At the DFT (PBE) level, NaLaTi₂O₆ (Amm2, no. 38) shows a cell length a of 7.857 Å, a b-axis lattice constant of 5.512 Å, a c-axis lattice parameter of 5.527 Å, a ρ of 4.907 g cm⁻³ and a mean nearest-neighbor separation of 2.054 Å.
According to DFT (PBE), Cr6Ni16Ge7 (I-42m) has a cell length a of 7.999 Å and a c-axis lattice parameter of 11.34 Å.
According to DFT (PBEsol), cubic PbTiO₃ (Pm3̄m, no. 221) (at 10 GPa) has a cell length a of 3.857 Å, a ρ of 8.771 g cm⁻³, a mean nearest-neighbor separation of 2.088 Å, a shortest O nearest-neighbour distance of 1.929 Å, a longest O–X distance (X = first-shell neighbor) of 1.929 Å and a volume strain ε_V of -4.601 %. When PbTiO3 (P4mm) at ambient pressure is measured, the density is 7.9 g/cm³ (single crystal). When PbTiO3 (cubic, Pm-3m) at ambient pressure is measured, a = 3.97 Å.
At the DFT (PBE) level, MgS (P63mc) shows a cell length a of 4.033 Å, a c-axis lattice parameter of 19.65 Å, a ρ of 2.029 g cm⁻³, a mean nearest-neighbor separation of 2.464 Å, a shortest S nearest-neighbour distance of 2.461 Å and a longest S–X distance (X = first-shell neighbor) of 2.470 Å. Experiment gives MgS (cubic, Fm-3m) a density of 2.68 g/cm³ (298 K).
According to PBE+D3(BJ), W₃MoS₈ (Imm2, no. 44) (+0.8% biaxial strain in the (010) plane) has a cell length a of 3.178 Å, a b-axis lattice constant of 24.16 Å, a c-axis lattice parameter of 5.505 Å, a ρ of 7.103 g cm⁻³, a mean nearest-neighbor separation of 2.409 Å and a shortest S nearest-neighbour distance of 2.404 Å.
According to r2SCAN meta-GGA, PdSe2 (Pa-3) has a cell length a of 6.237 Å, a ρ of 7.239 g cm⁻³ and a mean nearest-neighbor separation of 2.465 Å. In experiments on PdSe2 (distorted pyrite-type orthorhombic, Pbca), the density is 6.77 g/cm³.
According to DFT (PBE), CdSnTe3 (R3m) (+4.5% uniaxial strain along [1-100]) has a cell length a of 4.526 Å, a c-axis lattice parameter of 27.35 Å, a ρ of 6.501 g cm⁻³, a mean nearest-neighbor separation of 2.997 Å, a shortest Cd nearest-neighbour distance of 2.924 Å and a longest Cd–X distance (X = first-shell neighbor) of 3.339 Å.
At the DFT (PBEsol) level, Na₂SnO₂ (P2₁2₁2₁, no. 19) shows a cell length a of 5.116 Å, a b-axis lattice constant of 6.623 Å, a c-axis lattice parameter of 9.651 Å, a ρ of 3.995 g cm⁻³ and a mean nearest-neighbor separation of 2.152 Å.
At the PBE+U level, GdTi₂F₁₁ (Ibam, no. 72) shows a cell length a of 7.467 Å, a b-axis lattice constant of 9.729 Å and a c-axis lattice parameter of 10.52 Å.
According to DFT (PBE), Ta2W3MoN6 (P3m1) has a cell length a of 3.015 Å, a c-axis lattice parameter of 18.82 Å, a ρ of 12.26 g cm⁻³, a mean nearest-neighbor separation of 1.983 Å, a shortest W nearest-neighbour distance of 1.963 Å and a longest W–X distance (X = first-shell neighbor) of 2.103 Å.
At the DFT (PBEsol) level, AuCu₅I₆ (P3m1, no. 156) (-1% biaxial strain in the (11-20) plane) shows a cell length a of 4.227 Å, a c-axis lattice parameter of 21.00 Å, a ρ of 6.451 g cm⁻³, a mean nearest-neighbor separation of 2.586 Å, a shortest Cu nearest-neighbour distance of 2.565 Å and a longest Cu–X distance (X = first-shell neighbor) of 2.594 Å.
At the DFT (PBE) level, Ni₂Cu₃ (C2/m, no. 12) (-1.2% biaxial strain in the (001) plane) shows a cell length a of 7.860 Å, a b-axis lattice constant of 3.548 Å, a c-axis lattice parameter of 5.610 Å, a ρ of 9.023 g cm⁻³, a mean nearest-neighbor separation of 2.492 Å and a shortest Cu nearest-neighbour distance of 2.496 Å.
According to DFT (PBE), InGaSb2 (P3m1) (+3% uniaxial strain along [1-100]) has a cell length a of 4.624 Å, a c-axis lattice parameter of 7.441 Å, a ρ of 5.265 g cm⁻³, a mean nearest-neighbor separation of 2.752 Å, a shortest In nearest-neighbour distance of 2.836 Å and a longest In–X distance (X = first-shell neighbor) of 2.876 Å.
At the r2SCAN meta-GGA level, 4H-Ge shows a cell length a of 4.005 Å, a c-axis lattice parameter of 13.15 Å, a ρ of 5.282 g cm⁻³ and a mean nearest-neighbor separation of 2.453 Å. When Ge (P63/mmc) is measured, a = 3.99, c = 13.107 Å (4-layer polytype, powder X-ray diffraction refinement). When Ge (diamond cubic, Fd-3m) is measured, the density is 5.36 g/cm³.
At the DFT (PBE) level, InGa₂Al₂Sb₅ (Cm, no. 8) shows a cell length a of 14.78 Å, a b-axis lattice constant of 4.459 Å, a c-axis lattice parameter of 10.92 Å, a ρ of 4.866 g cm⁻³, a mean nearest-neighbor separation of 2.708 Å and a lattice parameter β (conventional cell) of 119.5 °.
At the DFT (PBE) level, ZrTiInN (P6̄m2, no. 187) shows a cell length a of 3.193 Å, a c-axis lattice parameter of 14.59 Å, a ρ of 6.907 g cm⁻³, a mean nearest-neighbor separation of 2.396 Å, a shortest N nearest-neighbour distance of 2.117 Å and a longest N–X distance (X = first-shell neighbor) of 2.274 Å.